Simulation summary

With optB88-vdW, we obtain for Sc5Sn3 [P63/mcm] a volume per atom of 23.2 A^3/atom. Experiment gives it a volume of 22.85 Å³/atom (diffraction).
With revPBE, we obtain for 3R-copper gallium oxide (remark: the highest of several in any direction) an ω_LO(q → 0) of 689 cm⁻¹.
Calculations on tetragonal perovskite BTO with PBEsol yield a calculated E_g of 1.85 eV. In the lab, it shows a band gap of 3.55 eV (polycrystal, optical band gap).
With r²SCAN, harmonic, we obtain for Ba2CuTeO6 [C2/m] (remark: with Born charges and ε∞ in PBEsol+U) a frequency of the highest optical mode at Γ with LO–TO splitting of 707 cm⁻¹.
Calculations on Hf2InC MAX phase [P63/mmc] with HSE06+D3 yield an enthalpy of formation of -0.87 eV per atom.
With optB88-vdW, we obtain for MnBr2 (manganese bromide) [P-3m1] a cell length a of 3.851 Å and a c of 6.218 Å. Measurements on it find a = 3.868 Å (CdI2 type).
Calculations on smithsonite (zinc carbonate) with MACE-MPA-0 (a learned potential that was trained on PBE), at its own relaxed structure and not DFT's yield a volume per atom of 9.9 A^3/atom. Measurements on it find a volume of 9.39 Å³/atom (diffraction).
With vdW-DF-cx, we obtain for K4Ge(P2S6)2 [C2/c] a calculated E_g of 1.98 eV. Experimentally, K4Ge(P2S6)2 (monoclinic) has a band gap of 3.0 eV (single crystal).
With diffusion Monte Carlo, we obtain for phenakite-type lithium tetrafluoroberyllate (r2SCAN-optimized structure) a cohesive energy E_coh of 4.82 eV per atom.
With r2SCAN, we obtain for Cs3Sb2Br9 (cesium antimony bromide) [P-3m1] a volume per atom of 38.5 A^3/atom. Experimentally, it has a volume of 37.80 Å³/atom (diffraction).
Calculations on CsCl-type TlBr [Pm-3m] with B3LYP (remark: of the electrons alone, at long wavelengths) yield an optical refractive index of 2.16 and a Δn of 0.000. Experiment gives TlBr (Pm-3m) a refractive index of 2.418 (at 589 nm).
With r²SCAN0, we obtain for ZrSiS (zirconium silicon sulfide) [P4/nmm] a bulk modulus K of 143 GPa. Experiment gives ZrSiS (P4/nmm) a bulk modulus of 141 GPa (tetragonal PbFCl-type, high-pressure synchrotron XRD).
With HSE06+D3, we obtain for chalcopyrite zinc tin phosphide (remark: without LO-TO splitting) a highest phonon wavenumber at q = 0 (without LO–TO splitting) of 379 cm⁻¹.
Calculations on β-silver(I) iodide with r²SCAN+D3 yield an elastic stiffness constant C33 of 42.4 GPa, an elastic stiffness constant C44 of 3.7 GPa and an elastic stiffness constant C66 of 3.9 GPa. Experiment gives it a C33 of 35.4 GPa (wurtzite, 298 K), a C44 of 3.7 GPa (wurtzite, 298 K) and a C66 of 3.99 GPa (wurtzite, 298 K).
With revTPSS, we obtain for rhombohedral BFO [R3c] an enthalpy of formation of -1.27 eV per atom.
Calculations on CsCeCdSe3 [Cmcm] with rev-vdW-DF2 yield a cell length a of 4.394 Å, a b lattice parameter of 15.745 Å and a c of 11.371 Å. Experimentally, it has a = 4.388, b = 15.758, c = 11.424 Å (153 K, diffraction, on the paper's own axes).